DFT results

Cs2 F6 K1 Sb1 (Fm-3m) by DFT-HSE06 -> calculated bandgap 5.36 eV
covellite copper(II) sulphide (P6₃/mmc), (11-20) face by DFT-r2SCAN -> surface formation energy 0.48 J m-2
Ni2N (P4/mmm) by DFT-r2SCAN -> total magnetic moment per atom 0.00 μ_B/atom
Li5Fe3Ti2O10 (P1) by DFT-r2SCAN -> mean atomic volume 9.1 Å3/atom
zirconium nitride bromide (R-3m) by DFT-HSE06 -> calculated direct band gap 3.06 eV, calculated band gap including spin-orbit coupling 2.34 eV
K₂PdF₅ (potassium palladium fluoride) (P4/mmm) by r2SCAN+rVV10 -> total magnetic moment per atom 0.00 μ_B/atom
Sr2Mn2O5 (Pbam), transition: Néel by HSE06 fit to orders, Monte Carlo -> Néel temperature from HSE06 energy mapping 306 K; vs experimental value: Néel temperature = 375 K (by neutron diffraction, on a powder)
Ca₄AuGa₃ intermetallic (Pmm2) by DFT-r2SCAN -> total magnetic moment per atom 0.00 μ_B/atom
Cd5TeSe4 (P3m1) by G0W0 with spin-orbit coupling -> calculated bandgap 0.78 eV; vs experimental value: CdSe0.8Te0.2 (alloy, P63mc): band gap = 1.56 eV (film, optical absorption)
Ba₂ZnSe₃ (barium zinc selenide) (Pnma) by DFT-r2SCAN -> ρ 5.31 g/cm³, energy above the convex hull of competing phases -5 meV/atom, cohesive energy 4.07 eV/atom
Ca6ZrO8 (Fm-3m) by DFT-r2SCAN -> mean atomic volume 14.5 Å3/atom
Co1 Ge2 O7 Sr2 (C2/c) by r2SCAN+U -> largest site-resolved magnetic moment 2.49 μB, net magnetization 0.00 T, energy gain of the FM state over the most stable alternative spin configuration -3 meV per magnetic atom; vs experimental value: Co1 Ge2 O7 Sr2 (P-421m): ordered moment = 2.81 μB (for Co, 2.5 K, neutron powder diffraction), saturation moment per atom = 0.285 μB (in a saturating field, in the basal plane, 1.4 K, pulsed-field magnetization)